Simulation summary

Sr2Bi2O5 [#62] was studied in HSE06, where its theoretical direct gap Eg^dir equals 3.25 eV.
Within r2SCAN, Pd4Cu3Al9 [#164] is found to have a volumetric mass density of 6.03 g cm⁻³, a ΔE vs. competing phases of 18 meV/atom, a cohesive energy Ec of 4.35 eV/atom and a density of states at the Fermi energy of 0.26 per eV per atom.
Within r2SCAN+rVV10, the (12-30) surface of KMo3Se3 [P63/m] is found to have a surface energy per unit area of 0.38 J/m2.
Experimentally, PbO (P4/nmm) has a smallest direct gap of 2.84 eV (300 K, optical absorption), a band gap of 1.96 eV (α, direct) and a density of 9.14 g/cm³ (litharge). PbO [#129] was studied in HSE06, where its theoretical direct gap Eg^dir equals 2.81 eV, its theoretical Eg (with SOC) equals 2.55 eV, its volumetric mass density equals 8.30 g cm⁻³ and its ΔE vs. competing phases equals -172 meV/atom.
Y2CoCuGa2 [#26] was studied in r2SCAN, where its maximum atomic magnetic moment μ_max equals 1.61 Bohr magnetons, its Js equals 0.00 T, its absolute DOS spin polarization at EF equals 0.00 % and its magnetic energy difference ΔE = E_other − EFM (lowest-energy other order) equals -71 meV per magnetic atom.
Within r2SCAN, Cs2Zr7Ta2C6Bi4 [#2] is found to have a magnetic moment of 0.00 μ_B/atom.
ordered TiFe2Sn0.5Si0.5 [#123] was studied in r2SCAN, where its volumetric mass density equals 7.84 g cm⁻³, its ΔE vs. competing phases equals 106 meV/atom and its cohesive energy Ec equals 4.75 eV/atom.
Within an optimally tuned hybrid (PBE-based, with a spin-orbit correction), LiLu3Cu2S6 [P31m] is found to have a theoretical band gap indirectness (E_dir − Eg) from the optimally tuned hybrid of 0.59 eV.